Computed values

When SiSe2 (Ibam) is measured, a = 6.003 Å (quoted from Pearson's Handbook, on the paper's own axes). When unstrained SiSe2 (Ibam) is measured, the density is 3.65 g/cm³. At the r2SCAN+D3(BJ) level, orthorhombic SiSe2 (space group #72) (-1.5% biaxial strain parallel to (100)) shows a unit-cell parameter a of 6.002 Å, a unit cell dimension c of 5.752 Å, a crystallographic density D_x of 3.759 g/cc, a mean nearest-neighbour distance of 2.275 Å, a minimum first-shell distance around Si of 2.275 Å and a longest Si bond length in the first coordination shell of 2.275 Å.

According to DFT (LDA), Sn4Ge7Si (space group #156) (+0.8% biaxial strain parallel to (0001)) has a unit-cell parameter a of 4.166 Å, a unit cell dimension c of 20.61 Å, a crystallographic density D_x of 5.420 g/cc, a mean nearest-neighbour distance of 2.526 Å, a minimum first-shell distance around Sn of 2.580 Å and a longest Sn bond length in the first coordination shell of 2.713 Å.

At the PBE+D3(BJ) level, Sc2Bi2Se3Te3 (space group #8) (at 1.5 gigapascals) shows a unit-cell parameter a of 14.19 Å, a lattice parameter b of 3.848 Å, a unit cell dimension c of 9.812 Å, a crystallographic density D_x of 6.994 g/cc, a mean nearest-neighbour distance of 2.795 Å and a minimum first-shell distance around Se of 2.694 Å.

When CaBr2 (Pnnm) is measured, a = 6.584, b = 6.871, c = 4.342 Å (diffraction, on the paper's own axes). When unstrained CaBr2 (Pnnm) is measured, the density is 3.38 g/cm³ (298 K). At the DFT-PBEsol level, orthorhombic CaBr2 (-1.2% biaxial strain parallel to (100)) shows a unit-cell parameter a of 6.596 Å, a lattice parameter b of 6.768 Å, a unit cell dimension c of 4.253 Å, a crystallographic density D_x of 3.497 g/cc, a mean nearest-neighbour distance of 2.861 Å and a minimum first-shell distance around Ca of 2.861 Å.

As measured, unstrained WN (phase not stated) has a density of 15940 kg/m³. According to DFT-PBE, WN (space group #139) (+2.4% biaxial strain parallel to (001)) has a unit-cell parameter a of 2.902 Å, a unit cell dimension c of 11.85 Å, a crystallographic density D_x of 13.18 g/cc, a mean nearest-neighbour distance of 2.122 Å, a minimum first-shell distance around W of 2.122 Å and a longest W bond length in the first coordination shell of 2.122 Å.

According to PBE+U, FeSrB3O7 (space group #67) has a unit-cell parameter a of 8.182 Å, a lattice parameter b of 12.02 Å and a unit cell dimension c of 4.634 Å.

When GaLuO3 (phase not stated) is measured, the density is 8.8 g/cm³. According to DFT-PBE, GaLuO3 (space group #12) has a unit-cell parameter a of 11.43 Å, a lattice parameter b of 3.248 Å, a unit cell dimension c of 7.001 Å, a crystallographic density D_x of 7.749 g/cc, a mean nearest-neighbour distance of 2.015 Å and a conventional-cell β of 105.2 degrees.

At the DFT-PBE level, CoIrRuTa (space group #47) (uniaxial strain ∥ [010]: +3.6%) shows a unit-cell parameter a of 3.739 Å, a lattice parameter b of 3.958 Å, a unit cell dimension c of 3.850 Å, a crystallographic density D_x of 15.54 g/cc, a mean nearest-neighbour distance of 2.683 Å and a minimum first-shell distance around Co of 2.683 Å.